Calculated properties

According to HSE06@PBE, trigonal magnesium sulfide in No. 156 (+2% biaxial strain in the (0001) plane) has a calculated minimum direct band gap of 4.083 eV.

According to GGA-PBEsol, monoclinic Ga4Sb3Bi in No. 8 has a formation energy per atom of -0.06 eV per atom.

According to r²SCAN, hexagonal yttrium chloride in No. 176 (-0.8% uniaxial strain along [0001]) has a volume of 24.2 Å^3/atom. Measurements on unstrained YCl3 (C2/m) find a volume of 31.05 Å³/atom (diffraction).

According to r²SCAN, orthorhombic ZrTi3S8 (zirconium titanium sulfide) in No. 21 (-1.5% biaxial strain in the (001) plane, other dimensions held) has an average DOS within approximately ±0.4 eV of the Fermi level of 0.145 states/eV per atom, a total energy per atom referenced to zero strain of 4.309 meV atom⁻¹ and an average in-plane stress (tensile positive) of -1.981 GPa.

At the GGA-PBE level, In3AlN3Sb in Pmm2 (+3.6% shear strain between [100] and [001]) shows an average DOS within approximately ±0.2 eV of the Fermi level of 0.156 states/eV per atom.

According to DFT-LDA, tetragonal intermetallic Tl2Al in No. 139 has a volume of 24.2 Å^3/atom.

According to MS2, cubic Mn3Ge (manganese germanide) in No. 221 has an average DOS within approximately ±0.2 eV of the Fermi level of 1.160 states/eV per atom, an average electron speed at the Fermi level of 1.843 10⁵ m/s, a spin polarisation of the electronic states near the Fermi level of 13.37 % and a largest atomic spin magnetic moment of 1.976 μ_B. In the lab, Mn3Ge (Pm-3m) shows an ordered moment of 0.87 μB (powder, for Mn, saturation magnetisation per Mn).

According to GGA-PBE, Sc6InAlN8 in Pmmm (-0.75% uniaxial strain along [100]) has a calculated minimum direct band gap of 0.534 eV.

According to PET-OMat-S (machine-learned potential), monoclinic Sc2InYN4 (scandium indium yttrium nitride) in No. 10 (remark: without LO-TO splitting) has a highest phonon wavenumber at q = 0 (without LO–TO splitting) of 593 cm-1.

At the r²SCAN level, karrooite (magnesium dititanate) in No. 63 shows a calculated minimum direct band gap of 3.268 eV. Measurements on it find a band gap of 3.4 eV (pseudobrookite).

According to DFT-LDA, monoclinic Hg7SeSTe5 in No. 8 (+1.5% biaxial strain in the (001) plane) has a total energy per atom referenced to zero strain of 3.358 meV atom⁻¹ and an average in-plane stress (tensile positive) of 1.144 GPa.

At the GGA-PBE level, AsCu3 in Pm-3m shows a density of 8.275 g cm⁻³, an average distance from each atom to its closest neighbor of 2.661 Å, a lattice parameter a of 3.763 Å and an avg. NN distance at the As site (12 neighbors) of 2.661 Å. As measured, AsCu3 (hexagonal) has a density of 8 g/cm³.

According to SevenNet-l3i5 (machine-learned potential), trigonal MgZn2O3 (magnesium zinc oxide) in No. 156 (+2.25% biaxial strain in the (0001) plane) has a total energy per atom referenced to zero strain of 7.318 meV atom⁻¹ and an average in-plane stress (tensile positive) of 4.093 GPa.

According to SevenNet-0+D3(BJ) (machine-learned potential), tetragonal Pb2ZrGeO6 in No. 107 (Amm2 order with 100% unlike pairs) has a formation energy per atom of -2.03 eV per atom.

According to MACE-MPA-0 (machine-learned potential), Cu2FeSnS4 in Fmm2 (+1.5% uniaxial strain along [100]) has a volume of 20.2 Å^3/atom. In the lab, unstrained Cu2FeSnS4 (P-42m) shows a volume of 19.84 Å³/atom (diffraction).

At the PET-OMat-S (machine-learned potential) level, monoclinic HfWO4 (hafnium tungsten oxide) in No. 7 shows a softest optical mode frequency at q = 0 (negative if unstable) of 103.5 cm-1.